Calculated properties

Crystal; Space group; Case; Method; Remark; Maximum zone-center phonon frequency (no LO-TO splitting) [cm-1]; experiment
Sn₆S₅Se; P3̄m1, no. 164; -; PET-OMAD-S (machine-learned potential); without LO-TO splitting; 212; -
AgSc; Pm3̄m, no. 221; at the lattice parameters of LaAg; PBEsol+U; without LO-TO splitting; 60; -
MgHgI4; P-4m2; -; CHGNet 0.3.0+D3(BJ) (machine-learned potential); without LO-TO splitting; 275; -
orthorhombic IrSi; -; -; r2SCAN; without LO-TO splitting; 434; -
ordered InSe₀.₅S₀.₅; P3m1, no. 156; pressure: 4.5 GPa; PBE+D3(BJ); without LO-TO splitting; 300; -
antifluorite Na₂Se; -; biaxially strained by +2% in the (110) plane, cell otherwise fixed; PBEsol; without LO-TO splitting; 176; -
TaMoC2; P4/mmm; -; PET-MAD-S 1.6 (machine-learned potential); without LO-TO splitting; 525; -
LiC; Immm, no. 71; (001)-plane biaxial strain: +2%; PBE; without LO-TO splitting; 1869; unstrained LiC (Immm): highest zone-centre phonon = 1872 cm⁻¹ (powder, Raman at room temperature)
Be; P63/mmc; -0.8% biaxial strain in the (0001) plane; PBEsol; without LO-TO splitting; 705; -
WMoS4; P-6m2; -; r2SCAN+D3(BJ); without LO-TO splitting; 474; -
Sn₂ZrPb₃O₉; P3̄m1, no. 164; -; MACE-MPA-0 (machine-learned potential); without LO-TO splitting; 763; -
GeSi₁₁; Pmm2, no. 25; +3% strain applied along the [010] axis; PBEsol; without LO-TO splitting; 501; -
Mg₃P₂; P3̄m1, no. 164; -; PBEsol; without LO-TO splitting; 339; -
ordered AlP₀.₂₅Sb₀.₇₅; Pmm2, no. 25; -; PET-OMat-S (machine-learned potential); without LO-TO splitting; 385; -
AlRu; P4/mmm, no. 123; at the lattice parameters of RuNi; r2SCAN; without LO-TO splitting; 400; -
SiSn; Pmma; -3% uniaxial strain along [010], other dimensions held; LDA; without LO-TO splitting; 420; -
Sn₂LaKO₆; I4̄2m, no. 121; -; SevenNet-0 (machine-learned potential); without LO-TO splitting; 706; -
Zn₆Se₅Te; R3, no. 146; -; PET-OMAD-S (machine-learned potential); without LO-TO splitting; 222; -
Al₃Ti₃C₅; P6₃/mmc, no. 194; -; SevenNet-0 (machine-learned potential); without LO-TO splitting; 785; -
TiCrC; P3m1; -; MACE-MPA-0 (machine-learned potential); without LO-TO splitting; 500; -
InSbSTe₂; -; ultrathin sheet, at the lattice parameters of BiSbSTe₂; LDA; without LO-TO splitting; 228; -
ordered GaSe₀.₅S₀.₅; R3m, no. 160; -; PBE+D3(BJ); without LO-TO splitting; 340; GaSe0.5S0.5 (alloy, layered hexagonal, P63/mmc): highest zone-centre phonon = 340 cm⁻¹ (Raman spectroscopy)
ordered Ge₀.₁Si₀.₉; I4̄, no. 82; -; PET-OMat-S (machine-learned potential); without LO-TO splitting; 499; -
W₃Fe₅; Im3̄m, no. 229; -; EAM (force field); without LO-TO splitting; 300; -
fluorite CeO₂; -; -1% strain applied along the [110] axis; PBE; without LO-TO splitting; 422; unstrained CeO2 (cubic fluorite, Fm-3m): highest zone-centre phonon = 464 cm⁻¹ (ceramic, 300 K, Raman scattering)
TiSe₂; -; ultrathin sheet; SevenNet-0 (machine-learned potential); without LO-TO splitting; 302; -
BPS₄; I222, no. 23; (001)-plane biaxial strain: +1.2%; CHGNet 0.3.0+D3(BJ) (machine-learned potential); "doubtful: it relaxed to a cell whose proportions differ from the given one's by over 8%; without LO-TO splitting"; 443; -
Si₃As₄; P31c, no. 159; (0001)-plane biaxial strain: -1.2%; PBEsol; without LO-TO splitting; 421; -
InCuBr₄; P2/m, no. 10; -; PBE+D3(BJ); without LO-TO splitting; 200; -
NbSb₂O₆; Pbca, no. 61; -; SevenNet-l3i5 (machine-learned potential); without LO-TO splitting; 864; -
Hf2Si2SeS; P4mm; +1.5% uniaxial strain along [001]; PBE; without LO-TO splitting; 353; -
ordered Al₀.₅Ga₀.₅P; P4̄m2, no. 115; -0.75% strain applied along the [110] axis; PET-OMAD-S (machine-learned potential); without LO-TO splitting; 427; -